Calculations on WC-type zirconium monotelluride (-3% axial strain in the [1-100] direction) with r2SCAN meta-GGA yield a volume of 24.0 Å³ per atom. Measurements on unstrained ZrTe (P-6m2) find a volume of 23.68 Å³/atom (diffraction).
Calculations on SrSc2S3O [Cmc21, No. 36] (+0.75% isotropic strain within the (001) plane) with HSE06 hybrid DFT yield a longest distance from Sr to its first shell of neighbours of 3.169 Å and a strain normal to the (001) plane of -0.460 %.
Calculations on C26H16 [P-1] (at 1.5 GPa) with r2SCAN+D3(BJ) (remark: doubtful: two programs disagree under rVV10) yield a lattice constant a of 6.328 Å and a change in volume of -8.913 %. Experiment gives C26H16 (P-1) a = 6.292, b = 7.673, c = 16.424 Å (single crystal, 123 K, single-crystal X-ray diffraction, on the paper's own axes).
Calculations on Co5CuAg6 [Cmmm, No. 65] with DFT (PBEsol) yield a net magnetic moment of 0.72 μB per atom.
With HSE06+D3(BJ), we obtain for thiourea (CH4N2S) [P21212, No. 18] a calculated smallest direct gap of 4.737 eV.
Calculations on In2GaAlP4 [R3m, No. 160] (+0.8% isotropic strain within the (0001) plane) with DFT (PBEsol) yield a hole mass (harmonic mean over directions) of 0.200 m_e, an energy relative to the unstrained cell of 1.349 meV/atom and a mean in-plane stress, positive in tension of 1.221 GPa.
With DFT (PBEsol), we obtain for CrAu5 [C2/m, No. 12] (-2% axial strain in the [001] direction) a lattice constant a of 4.985 Å, a lattice constant b of 8.610 Å, a lattice constant c of 4.863 Å, a density of 17.39 g/cm³, a mean distance to the nearest neighbour of 2.814 Å and a shortest distance from Au to its first shell of neighbours of 2.796 Å.
With r2SCAN meta-GGA, we obtain for Zr2CrAg [P4/mmm] (-2% biaxial strain in the (001) plane) (remark: doubtful) an energy relative to the unstrained cell of 5.306 meV/atom.
Calculations on NiPtAu2Ag4 [Pm, No. 6] (+3% isotropic strain within the (001) plane) with DFT (PBEsol) yield a volume of 16.2 Å³ per atom.
Calculations on TaCrNb2C4 [C2/m] with DFT (PBEsol) yield a mean distance from the Ta site to its 6 nearest neighbours of 2.186 Å.
With DFT (PBEsol), we obtain for Sr2Cu2O5 [Pbam, No. 55] (-3% axial strain in the [001] direction) a volume of 12.0 Å³ per atom.
With DFT (PBEsol), we obtain for Cs2KYBr6 [Fm-3m] (remark: doubtful) a hole mass (harmonic mean over directions) of 1.655 m_e.
Calculations on CaCrRh2 [P4/mmm, No. 123] (under an applied pressure of 12 GPa) with OFR2 yield a net magnetic moment of 0.55 μB per atom.
With DFT (PBEsol), we obtain for TaW2Sn [Ama2, No. 40] a density of states within about 0.2 eV of the Fermi level of 0.450 states/eV per atom.
With DFT (PBEsol), we obtain for Sc5Co4Ga [P4/mmm, No. 123] a volume of 15.3 Å³ per atom.
With PET-OMat-S (machine-learned potential), we obtain for NiZnAs [Pmn21] a volume of 15.0 Å³ per atom.
With rev-vdW-DF2, we obtain for InBiS [C2/m] a volume of 29.7 Å³ per atom.
Calculations on W2RhNi8 [C2/m, No. 12] with r2SCAN meta-GGA yield a density of states within about 0.4 eV of the Fermi level of 0.929 states/eV per atom.
With PBEsol+DMFT, we obtain for Co2Ir6Ni [Fmmm, No. 69] (cell parameters taken from Co2Pt6Ni) a largest lasting moment of a d shell in the paramagnet of 0.889 μB, a largest instantaneous moment of a d shell of 1.690 μB and a mass enhancement of the quasiparticles of 1.801.
Calculations on Co3Ni2Cu2 [C2/m] with EAM (force field) yield a lowest optical phonon at the zone centre (negative if imaginary) of 109.7 cm⁻¹.
With rVV10, we obtain for C9H8BrNO2 [P-1] (at 6 GPa) a volume of 8.3 Å³ per atom. Experimentally, C9H8BrNO2 (P-1) at ambient pressure has a volume of 11.08 Å³/atom (296 K, diffraction).
Calculations on Ba2WCuO6 [I4/mmm, No. 139] (+2% isotropic strain within the (001) plane) with r2SCAN meta-GGA yield a largest spin moment on one atom of 0.696 μB, an energy relative to the unstrained cell of 7.622 meV/atom and a mean in-plane stress, positive in tension of 4.239 GPa.
Calculations on Ti2FeIrCo2Al2 [P-4m2, No. 115] with SevenNet-l3i5 (machine-learned potential) yield an elastic constant C44 of 82.85 GPa, a Poisson's ratio (Hill average) of 0.352, a longitudinal speed of sound in a polycrystal of 6.055 km/s, a transverse speed of sound in a polycrystal of 2.893 km/s and an elastic Debye temperature of 412.6 K.
Calculations on Li5PSe [P4/mmm, No. 123] with HSE06 hybrid DFT yield a calculated smallest direct gap of 2.848 eV.
With HSE06 hybrid DFT, we obtain for MgPb3TeS2Se [P1] (at 0.5 GPa) a calculated band gap of 1.04 eV.
With DFT (PBEsol), we obtain for Ru9Ni [P-6m2, No. 187] a density of states within about 0.2 eV of the Fermi level of 0.896 states/eV per atom.
Calculations on Rb2CoF6 [Fm-3m, No. 225] with DFT (PBEsol) (remark: doubtful) yield a volume of 16.4 Å³ per atom. Measurements on it find a volume of 16.82 Å³/atom (diffraction).
Calculations on NiAs-type MgTe [P63/mmc] (-0.5% uniaxial strain along [1-100]) with HSE06 hybrid DFT yield a calculated band gap of 1.47 eV. Experimentally, unstrained MgTe (zincblende, F-43m) has a band gap of 3.4 eV (direct, low temperature).
With HSE06 hybrid DFT, we obtain for EuPt [P63/mmc, No. 194] a formation energy of -0.95 eV per atom.
Calculations on FeIr8 [I4/mmm] (+1% biaxial strain in the (001) plane) with DFT (PBEsol) yield a net magnetic moment of 0.16 μB per atom.
With HISS, we obtain for Na2Li2CaBi2 [R-3m] a mean electron effective mass of 0.09 electron masses.
Calculations on InAl4PAs4 [Imm2, No. 44] with DFT (PBEsol) yield a calculated smallest direct gap of 1.206 eV.